Computed values

## wurtzite ZnSe, (10-10) face, 13.8 Å slab
HSEsol results
calculated band gap: 2.68 eV
expt.: bulk ZnSe (wurtzite, P63mc): band gap = 2.8 eV (300 K, direct)

## HfThSi<sub>2</sub>O<sub>8</sub> [I-4m2]
PBEsol results
calculated band gap: 4.69 eV

## Ge<sub>2</sub>N<sub>2</sub>O [Cmc2<sub>1</sub>]
HSE06 results
calculated band gap: 4.10 eV

## wurtzite ZnTe [P6<sub>3</sub>mc], (10-10) face, 7.4 Å slab
GLLB-SC results
calculated band gap: 2.91 eV
expt.: ZnTe (P63mc): band gap = 2.3 eV (nanostructure, micro-photoluminescence of single nanowires at room temperature)

## TaSi<sub>2</sub>, film with its surfaces parallel to the (0001) planes, film thickness ~9 Å
r2SCAN results
calculated band gap: 0.00 eV

## tetragonal perovskite BaTiO<sub>3</sub>
WC results
calculated band gap: 1.78 eV
expt.: band gap = 3.15 eV

## carrollite (Co<sub>2</sub>CuS<sub>4</sub>)
PBEsol results
calculated band gap: 0.00 eV
expt.: band gap = 0 eV (a metal, no gap)

## YSc<sub>2</sub>N<sub>3</sub> [Immm], (010) face, 9.4 Å slab
PBE results
calculated band gap: 0.15 eV

## GeSi<sub>3</sub> [R3m], (11-20) face, 5.8-Å-thick slab passivated with hydrogen
HSE06@PBE results
calculated band gap: 2.14 eV

## Cs<sub>2</sub>SnBr<sub>2</sub>I<sub>4</sub> [Imm2], (110) face, 13.2 Å slab
HSE06@PBE results
calculated band gap: 1.33 eV
expt.: Cs2SnBr2I4 (alloy, Fm-3m): band gap = 1.4 eV (film, from diffuse reflectance spectra)

## chalcopyrite AgGaSe2 [I-42d], (110) surface, 8.4 Å film
vdW-DF2 results
calculated band gap: 1.42 eV
expt.: bulk AgGaSe2 (I-42d): band gap = 1.7 eV (optical absorption edge)

## GaAlO<sub>3</sub> [R32]
GW (G0W0 from PBE) results
calculated band gap: 6.36 eV
expt.: GaAlO3 (alloy, R-3c): band gap = 6.45 eV (film, XPS energy-loss onset)

## Rb<sub>2</sub>TeSe<sub>4</sub> [C2/m]
GW (G0W0 from PBEsol) results
calculated band gap: 1.54 eV

## MgSnN<sub>2</sub> [R3m]
HSE06 results
calculated band gap: 0.70 eV
expt.: MgSnN2 (alloy, Fm-3m): band gap = 2.3 eV

## GaAlS<sub>3</sub> [C2/m], (100) face, 7.6 Å slab
HSE06@PBE results
calculated band gap: 1.80 eV

## FeNiB<sub>2</sub> [P2<sub>1</sub>/m], (010) face, 9.0 Å slab
LDA results
remark: doubtful
calculated band gap: 0.00 eV